DFT results

We ran HSE06@PBE on the (001) surface of rutile HfO2 (space group P42/mnm) (4.8 Å film) and found that its calculated smallest direct gap is 4.109 eV. Measurements on bulk HfO2 (monoclinic, P21/c) find a smallest direct gap of 5.61 eV (powder, 300 K, diffuse reflectance).

When the (112̄0) facet of CdGePAs (space group #160) (film 4.1 angstroms in thickness) is calculated with r2SCAN, the calculated smallest direct gap is 1.281 eV.

We ran PBE+D3 on the (101̄0) facet of 2H-AlP (film 10.0 angstroms in thickness) and found that its calculated smallest direct gap is 1.958 eV. Measurements on bulk AlP (phase not stated) find a smallest direct gap of 3.62 eV (77 K).

We ran HSE06@PBE on the (100) surface of MgTaNbO6 (space group P42nm) (9.5 Å film) and found that its calculated smallest direct gap is 4.830 eV.

We ran PBEsol+D3(BJ) on BiSbSeTe₂ (space group #11) and found that its calculated smallest direct gap is 0.299 eV.

We ran PBE on the (0001) facet of Li₂AgP (space group #194) (film 7.7 angstroms in thickness) (remark: doubtful: the gap is so narrow that the bands may be crossed or inverted) and found that its calculated smallest direct gap is 0.132 eV.

We ran HSE06@PBE on the (101̄0) facet of Fe2P-type BaCl₂ (film 13.9 angstroms in thickness) and found that its calculated smallest direct gap is 6.060 eV.

When a sheet of alpha-MgCl2 (space group R-3m) (2 layers) is calculated with PBE+D3(BJ), the calculated smallest direct gap is 5.962 eV. In the lab, bulk MgCl2 (R-3m) shows a band gap of 9.2 eV.

We ran HSE06+D3(BJ) on the (112̄0) facet of HgZnSeTe (space group #156) (film 8.6 angstroms in thickness) and found that its calculated smallest direct gap is 1.879 eV.

We ran PBE on a nanosheet of Sn₂PtS₃Se₃ (space group #8) (1L nanosheet) and found that its calculated smallest direct gap is 1.301 eV.

When the (110) facet of ordered Sr₀.₅Ca₀.₅Te (space group #123) (film 19.4 angstroms in thickness) is calculated with HSE06@PBE, the calculated smallest direct gap is 2.594 eV.

When the (010) facet of ordered MgSe₀.₇₅Te₀.₂₅ (space group #8) (film 6.5 angstroms in thickness) is calculated with HSE06+D3(BJ), the calculated smallest direct gap is 3.565 eV.

When PbSnSeTe (space group R3m) is calculated with LDA, the calculated smallest direct gap is 0.252 eV.

When the (112̄0) facet of ordered Mg₀.₅Hg₀.₅Se (space group #160) (film 4.3 angstroms in thickness) is calculated with HSE06@PBE, the calculated smallest direct gap is 2.788 eV.

We ran rev-vdW-DF2 on alpha-PbO and found that its calculated smallest direct gap is 2.188 eV. In the lab, it shows a smallest direct gap of 2.84 eV (300 K, optical absorption).

We ran HSE06 on the (010) facet of SnPbSTe (space group #8) (film 4.4 angstroms in thickness) and found that its calculated smallest direct gap is 1.957 eV.

We ran HSE06@PBE on CsICl₂ (space group #166) and found that its calculated smallest direct gap is 3.584 eV.

We ran PW91 on the (010) facet of ZnAs (space group #61) (film 3.7 angstroms in thickness) and found that its calculated smallest direct gap is 1.362 eV.

When the (010) facet of SnGeSTe (space group #8) (film 8.4 angstroms in thickness) is calculated with BLYP, the calculated smallest direct gap is 1.080 eV.

We ran PBE0@PBE on the (100) surface of In2AlAs3 (space group I-4m2) (8.5 Å film) and found that its calculated smallest direct gap is 2.209 eV.

We ran PBEsol on the (100) facet of Ag₂AlGaAs₂I₂ (space group #5) (film 9.2 angstroms in thickness) and found that its calculated smallest direct gap is 0.850 eV.

When Cs₂RbI₃ (space group #139) is calculated with PBEsol, the calculated smallest direct gap is 3.840 eV.

We ran HSE06@PBE on 3R-WS2 (space group R3m) and found that its calculated smallest direct gap is 2.362 eV. Measurements on it find a smallest direct gap of 2.06 eV (3R, 77 K, A exciton transition energy, exciton binding not added).

We ran HSE06@PBE on beta-Si3N4 (space group P63/m) and found that its calculated smallest direct gap is 6.051 eV. When Si3N4 (γ, spinel, Fd-3m) is measured, the band gap is 5.05 eV (direct).